DFT results

When Cs2K3CuO2Te in No. 115 is calculated with PBEsol, the volume is 32.0 Å^3/atom.

When W2MoReS8 in No. 156 ((11-20) biaxial strain, ε = +0.8%) is calculated with GFN1-xTB (tight binding) (remark: doubtful: it relaxed to a cell whose proportions differ from the given one's by over 8%), the volume is 17.5 Å^3/atom.

We ran r2SCAN on GeZrO4 in No. 166 and found that its hole conductivity effective mass (directional harmonic mean) is 0.951 m_e.

We ran LDA on Pb2CdSeTe2 in I4mm (remark: doubtful) and found that its density of states within about 0.2 eV of the Fermi energy is 0.089 states/eV per atom.

We ran PBE on a sheet of TaSe2 (+1% in-plane uniaxial strain perpendicular to the shortest lattice vector) and found that its density of states within about 0.2 eV of the Fermi energy is 0.803 states/eV per atom, its strain energy per atom is 0.929 meV atom⁻¹ and its σ2D (uniaxial, tensile positive) is 0.879 N/m.

We ran PBEsol on Ba2ZrPbO6 in Fm-3m (-1% biaxial strain in the (111) plane) and found that its volume is 14.9 Å^3/atom.

Measurements on LiGaS2 (orthorhombic Pna21) find a band gap of 4.15 eV (single crystal, optical absorption). We ran GLLB-SC on LiGaS2 in P-3m1 and found that its calculated band gap is 2.67 eV.

In the lab, unstrained SrSe (NaCl type, Fm-3m) shows an optical gap of 3.73 eV (300 K, absorption edge). We ran GLLB-SC on NaCl-type SrSe (uniaxial strain ∥ [001]: -1.2%) and found that its calculated band gap is 4.21 eV.

When cubic double perovskite Ba2MgOsO6 (under 3 GPa pressure) is calculated with PBEsol, the calculated band gap is 0.00 eV.

When Ta4Co6RhCu in Cm is calculated with PET-OMat-S (machine-learned potential), the lowest optical-branch frequency at the BZ center (negative for an imaginary mode) is -64.52 cm^-1.

In experiments on Si (Fd-3m), the volume is 20.02 Å³/atom (diffraction). When bcc Si in No. 229 is calculated with SCC-DFTB (tight binding), the volume is 16.7 Å^3/atom.

We ran PBEsol on GaAl2N3 in Immm (+1.6% uniaxial strain along [100]) and found that its unit-cell edge length a is 2.952 angstrom, its b is 4.076 angstrom, its c-axis lattice parameter is 8.737 angstrom, its ρ_calc is 5.235 g/cm^3, its nearest-neighbor distance averaged over all atoms is 2.037 angstrom and its shortest N–neighbor distance in the first coordination shell is 2.036 angstrom.

We ran HSE06@PBE on W3S5Se in No. 8 ((001) biaxial strain, ε = +2%) and found that its calculated smallest direct gap is 1.245 eV.

We ran LDA on PbLa2TiO6 in No. 148 and found that its calculated band gap is 2.14 eV.

We ran PET-OMAD-S (machine-learned potential) on Bi4Sn in No. 139 and found that its ΔEf is 0.05 eV atom⁻¹.

We ran PBEsol on ordered Si1.5Ge0.5C in No. 8 ((001) biaxial strain, ε = -1.6%) and found that its volume is 12.7 Å^3/atom.

When ordered Hf0.25Ti0.75Si in No. 47 ((001) biaxial strain, ε = +1.5%) is calculated with r2SCAN, the volume is 15.4 Å^3/atom.

When RuNiAl4 in No. 166 ((10-10) biaxial strain, ε = +3%) is calculated with rSCAN, the density of states within about 0.2 eV of the Fermi energy is 0.512 states/eV per atom.

We ran CHGNet 0.3.0 (machine-learned potential) on CdZn2S2Se in No. 119 (uniaxial strain ∥ [100]: +1%) and found that its strain energy per atom is 0.332 meV atom⁻¹ and its longitudinal stress in uniaxial tension (+) or compression (−) is 0.444 GPa.

We ran PBEsol on NaLaSn2O6 in I-42m (remark: doubtful) and found that its hole conductivity effective mass (directional harmonic mean) is 1.528 m_e.

Measurements on Se (P3121) find a volume of 26.10 Å³/atom (diffraction). We ran PBE on Se in No. 152 (remark: doubtful: it relaxed to a cell whose proportions differ from the given one's by over 8%) and found that its volume is 29.0 Å^3/atom.

We ran r2SCAN on a sheet of GaSb and found that its work function is 4.52 eV.

We ran MACE-MPA-0 (machine-learned potential) on spinel ZnCo2S4 and found that its volume is 16.0 Å^3/atom.

When VNb2WC4 in No. 25 is calculated with PBEsol, the density of states within about 0.2 eV of the Fermi energy is 0.674 states/eV per atom.

We ran PBE+D3(BJ) on Mo2S3Te in P3m1 and found that its volume is 18.8 Å^3/atom.

Experimentally, CoPd (phase not stated) has an ordered moment of 1.97 μB (for Co, neutron diffraction). When CoPd in No. 221 is calculated with PBEsol, the density of states within about 0.2 eV of the Fermi energy is 1.631 states/eV per atom, the spin polarization near the Fermi level is -88.30 % and the maximum local spin moment is 2.020 μB.

Measurements on InN (P63mc) find a band gap of 0.7 eV (300 K, direct). When wurtzite InN in P63mc is calculated with r²SCAN0, the calculated band gap is 1.42 eV.

When ordered In0.25Ga0.25Al0.5N in No. 111 is calculated with PET-OMAD-S+D3(BJ) (machine-learned potential) (remark: without LO-TO splitting), the highest Γ-point phonon frequency is 684 cm^-1.

We ran r2SCAN on SrCu2Sb2 in No. 129 ((001) biaxial strain, ε = +1%) and found that its density of states within about 0.2 eV of the Fermi energy is 0.306 states/eV per atom, its strain energy per atom is 1.176 meV atom⁻¹ and its average in-plane stress (tensile positive) is 0.881 GPa.

We ran PBE on Zr3Si5C8 in No. 156 (ε = +2% along [0001], all other strain components zero) (remark: doubtful) and found that its mean clamped-ion dielectric constant is 13.38 and its polarization-averaged long-wavelength refractive index is 3.658.

When CuAu-ordered GaP0.5As0.5 in No. 115 is calculated with PET-OMAD-S (machine-learned potential), the volume is 21.4 Å^3/atom.

When ordered Sc0.25Ga0.25Al0.5N in No. 111 is calculated with PBE, the ΔEf is -1.14 eV atom⁻¹.